Simulation summary

mercury telluride (HgTe) (space group F-43m) (under 6 GPa pressure) was studied in SCAN, where its V/N equals 30.6 Å³/atom. As measured, HgTe (F-43m) at ambient pressure has a volume of 34.01 Å³/atom (diffraction).
Within PBE, WRe (space group Pm-3m) is found to have a V/N of 15.5 Å³/atom.
NiRhAl<sub>2</sub> (space group P4/mmm) was studied in r2SCAN, where its V/N equals 12.5 Å³/atom.
Within WC, GaAlP2 (space group P-4m2) (-2% biaxial strain in the (001) plane) is found to have a V/N of 20.2 Å³/atom.
Within PBEsol, B3 beryllium selenide is found to have a V/N of 16.9 Å³/atom.
HfZrCSi (space group P4/mmm) was studied in r2SCAN, where its V/N equals 16.1 Å³/atom.
Within WC, layered lithium cobalt oxide (space group R-3m) (under 3 GPa pressure) is found to have a V/N of 7.9 Å³/atom. As measured, LiCoO2 (R-3m) at ambient pressure has a volume of 8.06 Å³/atom (diffraction).
Within EAM (force field), Zr (space group Fm-3m) is found to have a V/N of 23.3 Å³/atom. Experiment gives Zr (Im-3m) a volume of 23.72 Å³/atom (diffraction).